First-principles data

With HSE06, we obtain for a (11-20)-oriented surface of wurtzite mercury telluride (11.5 Å film) a theoretical band gap of 1.22 eV. Experiment gives bulk HgTe (F-43m) a band gap of 0 eV (a semimetal, at an unstated temperature).
With PBE0@PBE, we obtain for the (110) surface of zinc-blende CdTe in F-43m (4.7 Å film) a theoretical smallest direct gap of 3.356 eV. When bulk CdTe (F-43m) is measured, the band gap is 1.4 eV (298 K, direct).
With r2SCAN, we obtain for Zn_{Ag} (site 1 of 2) in orthorhombic Ag3Sn (1 in 24) a density of states within about 0.4 eV of the Fermi level of 0.260 states/eV per atom.
With PBEsol, we obtain for a (100)-oriented surface of In3Ga2Sb5 in C2 (20.1 Å film) a mean distance to the nearest neighbour of 2.743 Å, a distance between the film's outermost nuclei of 19.12 Å and a shortest distance between two atoms of 2.643 Å.
Calculations on a (010)-oriented surface of W3Re in Immm (4.4 Å film) with LDA yield a theoretical band gap of 0.00 eV. When bulk W3Re (A15, Pm-3n) is measured, the band gap is 0 eV (a metal, no gap).
With PBE, we obtain for lithium fluoride in Fm-3m a mean electronic relative permittivity of 2.054, a long-wavelength refractive index (mean over directions) of 1.433 and a birefringence (extraordinary less ordinary index) of 0.000. When it is measured, the electronic permittivity is 1.92 (rock salt) and the refractive index is 1.392 (single crystal, average index).
Calculations on a two-dimensional (2D) nanosheet of r-boron nitride in R3m (1 layer) with r²SCAN+rVV10 yield an electron affinity of 0.86 eV. Experimentally, BN (cubic, F-43m) has an electron affinity of -0.3 eV.
With PBEsol+D3(BJ), we obtain for a neutral Sb-on-Li antisite in LiSbBr4 in R-3m (24-atom cell, from the pure elements) (remark: doubtful: it includes the strain energy of another functional's geometry) a formation energy of 0.49 eV.
Calculations on a (001)-oriented surface of lautite (CuAsS) (8.2 Å film) with r2SCAN yield a work function of 5.04 eV.
Calculations on a (100)-oriented surface of R-niobium(V) oxide (12.9 Å film) with PBE yield a surface energy of 0.63 J/m².
With PBEsol, we obtain for SnSi2Ge3 in Imm2 a lowest optical phonon at the zone centre (negative if imaginary) of 61.00 cm⁻¹.
With PBEsol, we obtain for the (001) surface of MgGeO2 in Pnma (10.1 Å film) a surface energy of 0.53 J/m².